Computed values

Task: estimate the DFT-HSE06 result for Sc2Ta5VRu8 (No. 139).
Answer: density of states within about 0.4 eV of the Fermi level 0.251 states/eV per atom, spin polarisation near the Fermi level 6.94 % and largest spin moment on one atom 2.224 μB

Q: What does rMS-RPBEl give for rock-salt tin telluride (No. 225)?
A: The volume is 32.1 Å³ per atom.
In the lab, it shows a volume of 31.11 Å³/atom (diffraction).